DFT (PBEsol) run on Zn2AsBr (11-20) in R3m, No. 160, 10.1 Å thick (remark: doubtful: it includes the strain energy of another functional's geometry) finished: surface energy σ = 0.25 J/m2
DFT (PBE) run on InAl2P2As (100) in Imm2, No. 44, 6.0 Å thick finished: electron affinity (EA) = 4.98 eV
LDA+U run on Cu2CoO3 in Pmmn, (100) surface, 3.8 Å film (remark: not the ground state) finished: calculated VBM–CBM gap = 0.00 eV; vs lab value: Cu2CoO3 (Pmmn): band gap = 1.34 eV (nanostructure, diffuse reflectance)
DFT (PBEsol) run on TaNbRu2 (110) in P4/mmm, No. 123, 6.4 Å thick finished: surface energy σ = 2.65 J/m2
PET-OMAD-S (machine-learned potential) run on TiMo3CN3 in P3m1, No. 156, neutral vacant Mo site (site 3 of 3), 32-atom simulation cell, with respect to the elemental phases finished: formation energy E_f = 2.39 eV
PBE+D3(BJ) run on In3GaAs2P2 in Amm2, No. 38 finished: mixing energy relative to In3GaP4 and In3GaAs4 in the Amm2 structure = 6.406 meV/atom
SevenNet-0 (machine-learned potential) run on Ba3Zr2SnO9 in Cmmm finished: ΔHf = -2.94 eV per atom
DFT (r2SCAN) run on NaLi6Sc in R-3m, Ga substituting for Li (next to 4 Li, 1 Na and 3 Sc), 1 in 24 (remark: doubtful: it includes the strain energy of another functional's geometry) finished: energy of substitution = -1.73 eV
DFT (r2SCAN) run on NiCu4 in C2/m, (100) surface, 10.7 Å film finished: N(E) within ~0.2 eV of EF = 0.456 states/eV per atom
PBE+D3(BJ) run on InGaTeS in R3m, No. 160 finished: a-axis lattice constant = 4.009 Å, lattice parameter c = 23.99 Å, mass per unit volume = 5.136 g/cm³, average nearest-neighbor distance = 2.591 Å, mean nearest-neighbour (NN) distance of sulfur for a coordination number of 3 = 2.477 Å, mean nearest-neighbour (NN) distance of tellurium for a coordination number of 3 = 2.788 Å
RPBE run on In2AlP3 in P-3m1 finished: N(E) within ~0.4 eV of EF = 0.419 states/eV per atom
LAK run on Zr2VW3Si3 in Amm2 (remark: doubtful: it includes the strain energy of another functional's geometry) finished: mixing energy relative to ZrWSi and VWSi in the P-62m structure = 34.75 meV/atom
DFT (LDA) run on zinc-blende SiC (110), 15.5-Å-thick slab passivated with hydrogen (remark: doubtful: it includes the strain energy of another functional's geometry) finished: γ (relative to bulk and molecular H2) = -0.226 J/m2
Stillinger-Weber (force field) run on Hg4ZnS5 in R3m, No. 160 finished: c44 = 23.06 GPa
EAM (force field) run on CoAu in P4/mmm finished: bulk elastic modulus = 177 GPa
DFT (PBEsol) run on GaAl6As5Sb2 in Cm, No. 8, neutral vacant Al site (site 2 of 6), 42-atom simulation cell (remark: doubtful) finished: net spin magnetization integrated over the cell = 0.242 μB, largest single-site spin moment (m_max) = 0.040 μB